| Crystal | Symmetry | Method | Remark | Highest optical phonon frequency at Γ [cm^-1] | lab value |
|---|---|---|---|---|---|
| CsBr₃ | R-3m | r²SCAN | without LO-TO splitting | 169 | - |
| BeP2O6 | Cc | r²SCAN+rVV10 | without LO-TO splitting | 1357 | - |
| SnPO₃F | P1 | r²SCAN | without LO-TO splitting | 1168 | - |
| PaO₅I | Pna2₁ | PBEsol | without LO-TO splitting | 761 | - |
| Li2TlLuO4 | P21/m | r²SCAN | without LO-TO splitting | 652 | - |
| Y₂O₂Se | P-3m1 | r²SCAN | without LO-TO splitting | 464 | - |
| MoO₃ | Cc | r²SCAN | without LO-TO splitting | 1024 | MoO3 (Pnma): highest zone-centre phonon 996 cm⁻¹ (298 K, b_u Mo-O stretch, infrared) |
| CuScS2 | P3m1 | r²SCAN | without LO-TO splitting | 371 | - |
| V₂ZrO₇ | Pnnm | r²SCAN | without LO-TO splitting | 1052 | V2ZrO7 (Pa-3): highest zone-centre phonon 1023 cm⁻¹ (powder, 295 K, Raman) |
| CsSbF₆ | R-3 | r²SCAN | without LO-TO splitting | 636 | - |
| Tc5ZnGa3Si6 | P1 | r²SCAN | without LO-TO splitting | 442 | - |
| IrAsSe | P2₁3 | r²SCAN+rVV10 | without LO-TO splitting | 283 | - |
| WO₃ | Cmcm | r²SCAN+rVV10 | without LO-TO splitting | 1015 | - |
| Ti₂UTeO₁₀ | C2/c | r²SCAN | without LO-TO splitting | 957 | - |
| AlNaSe₂ | Fdd2 | r²SCAN+rVV10 | without LO-TO splitting | 389 | - |
| GeIBr | Pnma | r²SCAN+rVV10 | without LO-TO splitting | 221 | - |
| NbAgK₂S₄ | Fddd | r²SCAN+rVV10 | without LO-TO splitting | 449 | - |
| FeVP | F-43m | r²SCAN | without LO-TO splitting | 372 | - |
| TiPdSr₂O₆ | C2/m | r²SCAN | without LO-TO splitting | 783 | - |
| Tl₂Sb₂S | P31m | r²SCAN+rVV10 | without LO-TO splitting | 200 | - |
| CsClF₂ | R-3m | HSE06 | without LO-TO splitting | 478 | - |
| Hf₃GeO₈ | P1 | r²SCAN | without LO-TO splitting | 791 | - |
| RhCoCu₂O₄ | C2/m | PBEsol | without LO-TO splitting | 684 | - |
| TaCoO₄ | P2/c | r²SCAN | without LO-TO splitting | 822 | - |
| ZnPbS₂ | Pnma | r²SCAN | without LO-TO splitting | 345 | - |
| Na₃AlP₂O₈ | P-4c2 | r²SCAN+rVV10 | without LO-TO splitting | 1178 | - |
| BeB2S4 | Pna21 | r²SCAN | without LO-TO splitting | 774 | - |
| VHgO₃ | P-1 | r²SCAN+D4 | without LO-TO splitting | 1001 | - |
| HgRb₂Te₂ | Ibam | r²SCAN+rVV10 | without LO-TO splitting | 134 | - |
| AlGaP₂ | P-4m2 | HSE06 | without LO-TO splitting | 441 | - |
| Zr₃GeO₈ | I-42m | r²SCAN | without LO-TO splitting | 763 | - |
| NaGaGeO4 | I-4 | r²SCAN | without LO-TO splitting | 846 | - |